Calculated properties

[SCAN] CaSnC2O6 [No. 148]: calculated band gap = 3.9 eV
[GW (G0W0@HSE06)] Cu2CdGeS3Te [Cm]: calculated band gap = 1.2 eV
[HSE] AlGeP [No. 156]: calculated band gap = 1.3 eV
[HSE] CuGe2SSe2 [No. 44]: calculated band gap = 0.0 eV
[WC] Zn3N2 [No. 194]: calculated band gap = 0.0 eV; vs measured: Zn3N2 (anti-bixbyite, Ia-3): optical gap 1.49 eV (direct; sputtered polycrystalline film with about 5 at.% oxygen, Tauc plot)
[HSE] Hf3Ge2 [P4/mbm]: calculated band gap = 0.0 eV; vs measured: band gap 0 eV (metallic, no gap)
[PBEsol+DMFT] Zn3CrO6 [No. 146]: calculated band gap = 0.6 eV
[HSE] B-Ta2O5 [No. 15], (100) plane strained biaxially by -2%: calculated band gap = 4.6 eV; vs measured: Ta2O5 (phase not stated): band gap 4.0 eV (n-type)
[r²SCAN] Cd2BiSbO6 [R-3], on the lattice of Zn2BiSbO6: calculated band gap = 2.4 eV
[HSE] ScGaAl2N4 [P1]: calculated band gap = 4.5 eV
[DFT-LDA] Ag3In5 [No. 47]: calculated band gap = 0.0 eV
[SOGGA11-X] Hg4STe3 [No. 215], (001) plane strained biaxially by -0.75%: calculated band gap = 1.3 eV
[r²SCAN] VFePdNi [No. 10] (remark: doubtful): calculated band gap = 0.0 eV
[r²SCAN+SOC] pyrite-type SiO2 [Pa-3]: calculated band gap = 5.4 eV; vs measured: SiO2 (amorphous, fused silica): band gap 9.0 eV (298 K)
[evGW@r²SCAN] LiNaBi2Te4 [No. 10]: calculated band gap = 1.8 eV
[optB88-vdW] Sn7S2Se2Te3 [No. 166]: calculated band gap = 0.0 eV
[HSE] IrPd [No. 141]: calculated band gap = 0.0 eV
[r²SCAN] Mg3Cd2ZnTe6 [No. 115]: calculated band gap = 2.0 eV
[rev-vdW-DF2] 1T''-VTe2 [No. 12], shear strain of +3.6% between the [100] and [010] directions: calculated band gap = 0.0 eV
[PBEsol+DMFT] Na3VTe4 [No. 160]: calculated band gap = 0.0 eV
[SCAN] AgGa2S3Cl [No. 8]: calculated band gap = 1.8 eV
[HSE] CoAg2Cu2 [No. 139], (001) plane strained biaxially by +2%: calculated band gap = 0.0 eV
[MN12-SX] C7H5Br2NO2 [No. 2], ε = +3% along [001], all other strain components zero: calculated band gap = 3.7 eV
[LAK] Pb3SnHgSe5 [No. 160]: calculated band gap = 0.5 eV
[GGA-PBEsol] Pd8Ag [No. 139], ε_biax = +3.6% in the (001) plane, all other strains zero: calculated band gap = 0.0 eV
[vdW-DF2] Hf3ZrS8 [R-3m]: calculated band gap = 1.1 eV
[rVV10] BaAsTe2F [No. 12], lattice fixed to that of BaSbTe2F: calculated band gap = 0.1 eV
[HSE] Hf5Zn4Al [No. 123]: calculated band gap = 0.0 eV
[r²SCAN+D3(BJ)] PtTe [No. 166], shear strain of +1.5% between the [11-20] and [1-100] directions: calculated band gap = 0.0 eV; vs measured: unstrained PtTe (R-3m): band gap 0 eV (a metal, no gap)
[HSEsol] LiRhSi2 [No. 11], lattice fixed to that of MgRhSi2: calculated band gap = 0.0 eV
[WC] V4Mo3Co [No. 123]: calculated band gap = 0.0 eV
[SCAN] PbSn2ZnTe4 [No. 25], at p = 1.5 GPa: calculated band gap = 0.0 eV